Calculated properties

Crystal & Space group & Case & Functional & Remark & Result & observed \\
\hline
Mg$_3$Sc$_4$Ti & P4/mmm, No. 123 & - & DFT-r2SCAN & - & volume 22.7 Å³/atom & - \\
Ba2GeO4 & Ama2 & on the lattice of Sr2GeO4 & PBE0 & - & calculated smallest direct gap 6.381 eV & - \\
BeC$_2$ & P4$_2$/mnm, No. 136 & - & vdW-DF3-opt1 & - & volume 9.3 Å³/atom & - \\
Nb$_2$Mn & I4/mcm, No. 140 & - & DFT-r2SCAN & - & volume 16.4 Å³/atom & - \\
Ti$_6$Nb$_2$VZn$_3$ & Cmmm, No. 65 & -1.2% biaxial strain in the (001) plane & DFT-r2SCAN & - & lattice constant a 4.489 Å; lattice constant b 13.50 Å; lattice constant c 6.311 Å; density 6.253 g/cm³; mean distance to the nearest neighbour 2.713 Å; shortest distance from V to its first shell of neighbours 2.694 Å & - \\
VTaP$_2$ & Imm2, No. 44 & on the lattice of VMoP2 & PBEsol+DMFT & - & largest lasting moment of a d shell in the paramagnet 0.063 μB; largest instantaneous moment of a d shell 1.818 μB; mass enhancement of the quasiparticles 1.124 & - \\
fergusonite LuTaO$_4$ & C2/c, No. 15 & -2.4% biaxial strain in the (001) plane & DFT-PBEsol & - & calculated band gap 3.85 eV & - \\
anatase HfO$_2$ & - & -2% uniaxial strain along [001] & DFT-r2SCAN & without LO-TO splitting & top optical phonon 657 cm-1 & unstrained HfO2 (P21/c): highest zone-centre phonon 773 cm⁻¹ (Raman scattering) \\
Li$_2$Pb$_2$S$_3$ & C2/m, No. 12 & - & LC-ωPBE & - & lowest optical phonon at the zone centre (negative if imaginary) 39.92 cm⁻¹ & - \\
C54 RuAl$_2$ & - & -3% biaxial strain in the (001) plane & DFT-PBEsol & - & calculated band gap 0.00 eV & unstrained RuAl2 (Fddd): band gap 0.3 eV (polycrystal, 95% dense, Arrhenius fit of resistivity above 500 K) \\
IrSiS & P2$_1$/c, No. 14 & - & DFT-PBEsol & without LO-TO splitting & top optical phonon 521 cm-1 & - \\
MgZnO$_2$ & R3m, No. 160 & at 4 GPa & MGGAC & - & calculated smallest direct gap 2.429 eV & MgZnO2 (alloy, P63mc): band gap 4.5 eV (film) \\